{"formula": "SiGe", "sg": "P3m1, no. 156", "case": "uniaxial strain ε = -1.5% along [1-100]", "xc": "Tersoff (force field)", "remark": "without LO-TO splitting", "ω_max(Γ) [cm-1]": 505, "experiment": "Si0.5Ge0.5 (diamond-type random alloy, Fd-3m): highest zone-centre phonon 490 cm⁻¹ (film, 300 K, Raman scattering)"}